Calculations on D022 VAl3 (I4/mmm) (+2.4% biaxial strain in the (001) plane) with DFT-r2SCAN yield a strain normal to the (001) plane of -0.910 %.
With DFT-HSE06, we obtain for zinc silicon nitride (#14) a computed band gap of 4.4 eV.
With r2SCAN+D3(BJ), we obtain for Au2ScGaSe4 (P-3m1) an energy of formation of -0.7 eV per atom.
With DFT (LDA), we obtain for YSc3GaN5 (#8) a hole mass (harmonic mean over directions) of 0.509 m_e.
With DFT-PBEsol, we obtain for TaSbV2O10 (#75) (+0.8% biaxial strain in the (001) plane) a volume of 13 Å³ per atom.
With SevenNet-l3i5 (machine-learned potential), we obtain for Cu3Au-type TiZn3 (on the lattice of TiPd3) a bulk modulus of 99 GPa.
Calculations on W2MoSi6 (#21) (+1% biaxial strain in the (100) plane) with DFT-PBEsol yield a longest distance from Mo to its first shell of neighbours of 2.700 Å and a strain normal to the (100) plane of -0.486 %.
With DFT-PBEsol, we obtain for copper aluminum oxide (#194) (on the lattice of CuGaO2) a static permittivity of 10. Experimentally, unstrained CuAlO2 (R-3m) has a static permittivity of 9.3 (single crystal, in the basal plane, infrared reflectance and fringe fit).
Calculations on BaCuRuAs2 (#119) (+2% uniaxial strain along [001]) with SevenNet-0 (machine-learned potential) yield an energy relative to the unstrained cell of 0.748 meV/atom and a uniaxial stress, positive in tension of 0.573 GPa.
With DFT (LDA), we obtain for silicon diselenide (#205) a volume of 19 Å³ per atom. Experiment gives SiSe2 (Ibam) a volume of 28.25 Å³/atom (diffraction).
With DFT-PBEsol, we obtain for YAlN2 (#166) a volume of 11 Å³ per atom.
With DFT-r2SCAN, we obtain for Mg2InVO6 (#9) a shortest distance from O to its first shell of neighbours of 1.714 Å and a longest distance from O to its first shell of neighbours of 2.152 Å.
Calculations on cubic Ag2O (Pn-3m) (-1.6% biaxial strain in the (001) plane) with DFT (LDA) (remark: without LO-TO splitting) yield a top optical phonon of 610 cm⁻¹. As measured, unstrained Ag2O (Pn-3m) has a highest zone-centre phonon of 540 cm⁻¹ (powder, 300 K, far-infrared absorption).
Calculations on MoIrCuAl6 (#107) with DFT-PBEsol yield a density of states within about 0.2 eV of the Fermi level of 0.405 states/eV per atom.
Calculations on Cd2AsBr (R3m) with PBE+D3 (remark: without LO-TO splitting) yield a top optical phonon of 208 cm⁻¹.
Calculations on Mo2S3Se (P3m1) (-0.5% uniaxial strain along [11-20]) with PBE+D3(BJ) yield a volume of 18 Å³ per atom.
Calculations on wurtzite boron nitride (-3% uniaxial strain along [11-20]) with DFT-PBEsol (remark: without LO-TO splitting) yield a top optical phonon of 1136 cm⁻¹. Measurements on unstrained BN (hexagonal, AA' stacking, P63/mmc) find a highest zone-centre phonon of 1366 cm⁻¹ (Raman spectroscopy).
With optB88-vdW, we obtain for TiMo (#65) a density of states within about 0.2 eV of the Fermi level of 1.136 states/eV per atom and a mean Fermi velocity of 4.634 10⁵ m/s.
With DFT-HSE06, we obtain for ordered InP0.5As0.5 (#115) a computed smallest direct gap of 0.925 eV.
Calculations on Sc2SnHfO6 (#148) (at 3 GPa) with DFT-PBEsol yield a volume of 14 Å³ per atom.
With SevenNet-0 (machine-learned potential), we obtain for Zn4P2S (P4/mmm) a volume of 18 Å³ per atom.
Calculations on CsSnI2Br (#123) (+0.8% biaxial strain in the (001) plane) with revPBE yield a computed band gap of 0.7 eV. Experiment gives unstrained CsSnI2Br (phase not stated) an optical gap of 1.37 eV (Tauc plot).
Calculations on ordered Mg0.5Cd0.5Se0.75Te0.25 (#156) with TASK yield a hole mass (harmonic mean over directions) of 0.580 m_e.
Calculations on BiP3Se2Te4 (#44) (at 2 GPa) with PET-OMAD-S (machine-learned potential) yield a volume of 24 Å³ per atom.
With PBE+D3(BJ), we obtain for ordered In0.25Ga0.75S (#156) a shear modulus (Hill average) of 19.85 GPa, a Young's modulus (Hill average) of 49.77 GPa, an elastic constant C11 of 98.81 GPa, an elastic constant C12 of 28.33 GPa and an elastic constant C13 of 11.19 GPa.
Calculations on a sheet of Ge2MoCrTe6 (+1% uniaxial strain in its plane, at right angles to a shortest lattice vector) with DFT-PBE yield a net moment of 0.6 μB per atom.
With DFT-PBE, we obtain for lithium scandium tetrafluoride (#166) a volume of 11 Å³ per atom.
With PBE+D3(BJ), we obtain for HfSSe (Pm) (-0.5% biaxial strain in the (001) plane) an energy relative to the unstrained cell of 0.613 meV/atom and a mean in-plane stress, positive in tension of -0.787 GPa.
Calculations on omega-phase zirconium with PET-OMat-S (machine-learned potential) yield a lowest optical phonon at the zone centre (negative if imaginary) of 84.52 cm⁻¹.
With DFT (LDA), we obtain for Ti2Si3C5 (#156) (-1% uniaxial strain along [0001]) (remark: doubtful) a hole mass (harmonic mean over directions) of 0.850 m_e.
Calculations on ordered HgS0.5Te0.5 (#160) with DFT (LDA) (remark: without LO-TO splitting) yield a top optical phonon of 251 cm⁻¹.
With DFT-PBEsol, we obtain for LiMnS2 (#12) (remark: not the ground state) a volume of 15 Å³ per atom.